Computed values

Q: What does r²SCAN give for LiAlS2 (space group I-42d)?
A: The elastic tensor component C44 is 38.05 GPa, the polycrystalline Poisson's ratio ν (Hill average) is 0.290, the longitudinal wave speed cL in a polycrystal is 6.314 km/s, the vt (polycrystal) is 3.436 km/s and the Debye characteristic temperature from elastic data is 421.2 K.

Q: What does r²SCAN give for the point defect O_i[0] in Ca2Zn2In (space group P4/mbm) (30-atom cell)?
A: The maximum atomic displacement in the host lattice is 0.332 angstrom.

Q: What does PBEsol give for the point defect Li_Ag (site 2 of 4) in Ag5Al3 (space group I4mm) (20% Li)?
A: The near-Fermi-level density of states (DOS, window half-width ≈ 0.4 eV) is 0.257 states/eV per atom.

Q: What does r2SCAN+SOC give for a neutral Mo vacancy (site 1 of 3) in Ta3Mo3C4 (space group P4mm) (40-atom cell, from the pure elements) (remark: doubtful: it includes the strain energy of another functional's geometry)?
A: The E_form is 2.66 eV.

Q: What does HSE06 give for the point defect Si_N (site 3 of 4) in Sr2NbN3 (space group C2/c) (1 in 12)?
A: The substitutional energy is 3.46 eV.

Task: estimate the rVV10 result for a two-dimensional crystal of Ga6Te5Se (space group Cm) (2 layers) (remark: doubtful).
Answer: electron affinity (EA) 4.15 eV

Task: estimate the mBEEF result for Sb substituting for Te (next to 3 Al) in Ga3AlTeSe3 (space group P3m1) (1 in 6) (remark: doubtful: it includes the strain energy of another functional's geometry).
Answer: substitutional energy 1.85 eV

Q: What does LAK give for Ti5Se4 (space group I4/m)?
A: The near-Fermi-level density of states (DOS, window half-width ≈ 0.4 eV) is 0.732 states/eV per atom.

Q: What does SCAN give for a neutral Mg vacancy in MgZr3 (space group Pmmn) (32-atom cell)?
A: The near-Fermi-level density of states (DOS, window half-width ≈ 0.4 eV) is 1.121 states/eV per atom.

Q: What does r²SCAN give for UCu2Si2 (space group I4/mmm)?
A: The net spin moment is 0.53 μB per atom.
As measured, UCu2Si2 (I4/mmm) has a saturation moment per atom of 0.35 μB (single crystal, 2 K, magnetisation).

Task: estimate the LDA result for the (001) surface plane of scheelite-type LiBiF4 (11.2 Å film).
Answer: electron affinity (EA) 3.47 eV

Q: What does LDA give for the (010) surface plane of ZnGaNO (space group Pmc2_1) (11.2 Å film)?
A: The ionization potential (IP) is 6.06 eV.

Task: estimate the HSE06 result for a sheet of Ge2STe (space group Pmc21) (2 layers) (remark: doubtful: the result may have an error that comes from the set-up or the analysis).
Answer: electron effective mass 0.42 m_e

Q: What does HSE06 give for the (11-20) surface plane of InGa4P2Sb3 (space group R3m) (4.2 Å film)?
A: The electron affinity (EA) is 3.55 eV.

Task: estimate the HSE06 result for the (10-10) surface plane of AgCuNiSn (space group R-3m) (6.3 Å film).
Answer: near-Fermi-level density of states (DOS, window half-width ≈ 0.2 eV) 0.366 states/eV per atom

Q: What does PBEsol give for the (11-20) surface of Ga4AlP5 (space group R3m) (3.8 Å film)?
A: The electron affinity (EA) is 3.84 eV.

Task: estimate the PBEsol result for the point defect Sn_As (site 3 of 6) in In2GaAs3 (space group Pm) (1 in 12).
Answer: substitutional energy 1.29 eV

Q: What does r2SCAN+rVV10 give for Mn2Ga5 (space group P4/mbm)?
A: The near-Fermi-level density of states (DOS, window half-width ≈ 0.4 eV) is 0.368 states/eV per atom, the spin polarization ratio near the Fermi energy is 9.94 % and the largest atomic spin magnetic moment is 2.940 μ_B.
In experiments on it, the ordered moment is 1.777 μB (for Mn, neutron diffraction).

Q: What does HSEsol give for the point defect V_Ir[0] in Sc2IrCu (space group P4/mmm) (32-atom cell)?
A: The near-Fermi-level density of states (DOS, window half-width ≈ 0.4 eV) is 0.484 states/eV per atom.

Q: What does HSE06 give for the point defect Fe_In in pyrochlore-type In2Si2O7 (1 in 8)?
A: The calculated largest Eg near the Fermi energy is 2.660 eV, the calculated E_gap (HOMO-LUMO) is 2.660 eV, the total magnetization of the cell is 5 μ_B and the largest atomic spin magnetic moment is 4.218 μ_B.

Task: estimate the r²SCAN result for the (11-20) surface plane of HfTiNbN3 (space group P3m1) (4.6 Å film).
Answer: average distance from each atom to its closest neighbor 2.083 angstrom, film thickness measured between the outermost atomic centers 3.172 angstrom and shortest nearest-neighbor distance 2.005 angstrom

Q: What does mBEEF give for a neutral Se vacancy (site 1 of 6) in TaPt3Se6Te2 (space group P3m1) (36-atom cell, from the pure elements) (remark: doubtful: it includes the strain energy of another functional's geometry)?
A: The E_form is 1.69 eV.

Q: What does optB86b-vdW give for a vanadium atom occupying a W lattice site (14-fold site) in Ta3W4Cr (space group P4/mmm) (1 in 16) (remark: doubtful: it includes the strain energy of another functional's geometry)?
A: The substitutional energy is 0.03 eV.

Q: What does PBEsol give for the (101) surface plane of RhPd4Zn5 (space group P4/mmm) (11.9 Å film)?
A: The γ_surf is 1.95 J m⁻².

Task: estimate the PBEsol result for the point defect Au_Ir in IrRhIn2 (space group Fm-3m) (1 in 8).
Answer: near-Fermi-level density of states (DOS, window half-width ≈ 0.4 eV) 0.536 states/eV per atom

Q: What does PBEsol give for the (110) surface of TaCo2In (space group Fm-3m) (4.3 Å film)?
A: The calculated VBM–CBM gap is 0.00 eV.

Task: estimate the PBEsol result for Ca2Cu4SiGe (space group P-3m1).
Answer: lowest Γ-point phonon frequency excluding acoustic modes (imaginary reported as negative) 57.83 cm⁻¹

Task: estimate the rVV10 result for InAlSe3 (space group R3m).
Answer: directionally averaged hole effective mass (harmonic mean) 0.715 m_e, G_VRH 16.12 GPa, isotropic Young's modulus in the Voigt–Reuss–Hill (VRH) scheme 42.02 GPa, elastic tensor component C11 84.93 GPa and elastic tensor component C12 29.38 GPa

Q: What does HISS give for Ta2RuNiSi2 (space group R3m)?
A: The calculated minimum direct band gap is 1.564 eV.

Task: estimate the PBEsol result for Ti4Rh5Al (space group P4/mmm).
Answer: volume 14.2 Å³ per atom

Q: What does r2SCAN+SOC give for W substituting for Ti (site 2 of 2) in Ti4SnC2P (space group P-6m2) (1 in 16) (remark: doubtful: it includes the strain energy of another functional's geometry)?
A: The substitutional energy is 1.65 eV.

Q: What does r²SCAN give for a neutral Mg vacancy (8-fold site) in Ba3SrMg4 (space group P4/mmm) (32-atom cell)?
A: The near-Fermi-level density of states (DOS, window half-width ≈ 0.4 eV) is 0.964 states/eV per atom.